tetragonal Ag2Cu (I4/mcm)
functional: vdW-DF-C09
average DOS within approximately ±0.2 eV of the Fermi level: 0.304 states/eV per atom

orthorhombic PtSi (Pnma)
functional: DFT (LDA)
V/N: 14.8 Å³ per atom
expt.: volume = 14.79 Å³/atom (diffraction)

HfZr2Ru3 (P4/mmm), -4.5% uniaxial strain along [001]
functional: DFT-r2SCAN
mean transverse strain ε_trans: 0.998 %

cubic MnIrCoPb (F-43m), at 12 GPa
functional: v2-sregTM
average DOS within approximately ±0.2 eV of the Fermi level: 0.290 states/eV per atom
average Fermi velocity: 6.204 10⁵ m/s
near-EF spin polarization: 70.83 %
max. atomic spin moment ms: 3.454 μB

tetragonal Zr3PdZn2 (P4mm)
functional: MACE-MPA-0 (machine-learned potential)
remark: without LO-TO splitting
ω_max(Γ): 187 cm⁻¹

monoclinic K2AcLaTe4 (P2/m)
functional: DD-r2SCANH
calculated minimum vertical band gap: 2.991 eV

Mg2Hg2SSe3 (P3m1)
functional: HISS+SOC
V/N: 26.5 Å³ per atom

orthorhombic Al3As2Sb (Imm2)
functional: DFT-PBEsol
formation energy per atom: -0.31 eV per atom

triclinic Tl2SiSe3 (P-1), -0.8% biaxial strain in the (001) plane
functional: DFT-r2SCAN
calculated minimum vertical band gap: 2.046 eV

orthorhombic AgAl7 (Cmmm)
functional: SG4
V/N: 16.3 Å³ per atom

SrLa2Hg3 (P4/mmm), +1.5% shear strain between [100] and [001]
functional: DFT-r2SCAN
remark: without LO-TO splitting
ω_max(Γ): 106 cm⁻¹

rhombohedral Sr3CuAg2As3 (R32), -1% biaxial strain in the (10-10) plane
functional: r2SCAN+rVV10
average DOS within approximately ±0.2 eV of the Fermi level: 0.134 states/eV per atom
strain energy: 1.820 meV/atom
half-trace of the in-plane stress tensor (compression negative): -1.249 GPa